Q: What does r²SCAN give for the (312) surface of Th2PaP4 (space group I-42d)?
A: The surface energy is 1.26 J/m2.

Task: estimate the r²SCAN result for CoNi<sub>2</sub>OsRhPt<sub>4</sub> (space group No. 107) (remark: the magnetic order is undecided).
Answer: net moment 0.00 μB/atom

Task: estimate the r²SCAN result for Ba<sub>2</sub>Ca(O<sub>2</sub>)<sub>3</sub> (space group No. 15).
Answer: bulk modulus 83 GPa

Measurements on LaZn3As3 (Pnma) find a volume of 21.41 Å³/atom (296 K, diffraction).
Task: estimate the r²SCAN result for LaZn3As3 (space group Cm).
Answer: volume 22.3 Å³/atom